{"compound": "Al9Os3Y2", "space_group": "Cmcm", "method": "a learned potential, at 300 K with vibrations, on a structure that the potential relaxed and DFT didn't", "volume at 300 K from a machine-learned potential including vibrational effects [Å³ per atom]": 16.86}
{"compound": "Al3BTa2Zr3", "space_group": "P63/mcm", "method": "a learned potential, at 300 K with vibrations, on a structure that the potential relaxed and DFT didn't", "volume at 300 K from a machine-learned potential including vibrational effects [Å³ per atom]": 17.46}
{"compound": "Cd5Tm2Zn2", "space_group": "C2/m", "method": "a learned potential, at 300 K with vibrations, on a structure that the potential relaxed and DFT didn't", "volume at 300 K from a machine-learned potential including vibrational effects [Å³ per atom]": 20.94}
{"compound": "CoHoPd8", "space_group": "P4/m", "method": "a learned potential, at 300 K with vibrations, on a structure that the potential relaxed and DFT didn't", "volume at 300 K from a machine-learned potential including vibrational effects [Å³ per atom]": 15.45}
{"compound": "GaNb4ScSi3", "space_group": "P-1", "method": "a learned potential, at 300 K with vibrations, on a structure that the potential relaxed and DFT didn't", "volume at 300 K from a machine-learned potential including vibrational effects [Å³ per atom]": 16.44}
{"compound": "B2BeC2", "space_group": "P212121", "method": "a learned potential, at 300 K with vibrations, on a structure that the potential relaxed and DFT didn't", "volume at 300 K from a machine-learned potential including vibrational effects [Å³ per atom]": 7.76}
{"compound": "GeIr2Zn", "space_group": "Fm-3m", "method": "a learned potential, at 300 K with vibrations, on a structure that the potential relaxed and DFT didn't", "volume at 300 K from a machine-learned potential including vibrational effects [Å³ per atom]": 13.75}
{"compound": "Bi3CdZr5", "space_group": "P63/mcm", "method": "a learned potential, at 300 K with vibrations, on a structure that the potential relaxed and DFT didn't", "volume at 300 K from a machine-learned potential including vibrational effects [Å³ per atom]": 22.42}
{"compound": "B2Ir4Mg2PdSi", "space_group": "P4/mbm", "method": "a learned potential, at 300 K with vibrations, on a structure that the potential relaxed and DFT didn't", "volume at 300 K from a machine-learned potential including vibrational effects [Å³ per atom]": 12.67}
{"compound": "MgNNi", "space_group": "P42/mmc", "method": "a learned potential, at 300 K with vibrations, on a structure that the potential relaxed and DFT didn't", "volume at 300 K from a machine-learned potential including vibrational effects [Å³ per atom]": 12.15}
{"compound": "Gd3Co7Ni2B6", "space_group": "Cmmm", "method": "a learned potential, at 300 K with vibrations, on a structure that the potential relaxed and DFT didn't", "volume at 300 K from a machine-learned potential including vibrational effects [Å³ per atom]": 11.07}
{"compound": "Li3BiTe3", "space_group": "R-3", "method": "a learned potential, at 300 K with vibrations, on a structure that the potential relaxed and DFT didn't", "volume at 300 K from a machine-learned potential including vibrational effects [Å³ per atom]": 28.94}
{"compound": "La4Ge3", "space_group": "I-43d", "method": "a learned potential, at 300 K with vibrations, on a structure that the potential relaxed and DFT didn't", "volume at 300 K from a machine-learned potential including vibrational effects [Å³ per atom]": 29.25}
{"compound": "I12Li2MnZr2", "space_group": "P-31m", "method": "a learned potential, at 300 K with vibrations, on a structure that the potential relaxed and DFT didn't", "volume at 300 K from a machine-learned potential including vibrational effects [Å³ per atom]": 36.11}
{"compound": "Ga2LiNi", "space_group": "Fm-3m", "method": "a learned potential, at 300 K with vibrations, on a structure that the potential relaxed and DFT didn't", "volume at 300 K from a machine-learned potential including vibrational effects [Å³ per atom]": 12.85}
{"compound": "Na2O5PbSr2", "space_group": "C2/m", "method": "a learned potential, at 300 K with vibrations, on a structure that the potential relaxed and DFT didn't", "volume at 300 K from a machine-learned potential including vibrational effects [Å³ per atom]": 14.95}
{"compound": "As3Lu2Pd3Sc", "space_group": "Amm2", "method": "a learned potential, at 300 K with vibrations, on a structure that the potential relaxed and DFT didn't", "volume at 300 K from a machine-learned potential including vibrational effects [Å³ per atom]": 17.86}
{"compound": "BaPt4Sn12", "space_group": "Im-3", "method": "a learned potential, at 300 K with vibrations, on a structure that the potential relaxed and DFT didn't", "volume at 300 K from a machine-learned potential including vibrational effects [Å³ per atom]": 24.66}
{"compound": "Al3Ge4La2", "space_group": "Cmce", "method": "a learned potential, at 300 K with vibrations, on a structure that the potential relaxed and DFT didn't", "volume at 300 K from a machine-learned potential including vibrational effects [Å³ per atom]": 20.82}
{"compound": "AlTaO4", "space_group": "C2/m", "lab value": "volume = 11.73 Å³/atom (diffraction)", "method": "a learned potential, at 300 K with vibrations, on a structure that the potential relaxed and DFT didn't", "volume at 300 K from a machine-learned potential including vibrational effects [Å³ per atom]": 11.74}
{"compound": "1T-Li2NiO2", "lab value": "Li2NiO2 (Immm): volume = 9.39 Å³/atom (diffraction)", "method": "a learned potential, at 300 K with vibrations, on a structure that the potential relaxed and DFT didn't", "volume at 300 K from a machine-learned potential including vibrational effects [Å³ per atom]": 8.37}
{"compound": "HoPd2Pb", "space_group": "Fm-3m", "method": "a learned potential, at 300 K with vibrations, on a structure that the potential relaxed and DFT didn't", "volume at 300 K from a machine-learned potential including vibrational effects [Å³ per atom]": 19.54}
{"compound": "Li4MoRh6Sb6", "space_group": "Im-3m", "method": "a learned potential, at 300 K with vibrations, on a structure that the potential relaxed and DFT didn't", "volume at 300 K from a machine-learned potential including vibrational effects [Å³ per atom]": 17.82}
{"compound": "Pd3Y4", "space_group": "I-43d", "method": "a learned potential, at 300 K with vibrations, on a structure that the potential relaxed and DFT didn't", "volume at 300 K from a machine-learned potential including vibrational effects [Å³ per atom]": 23.80}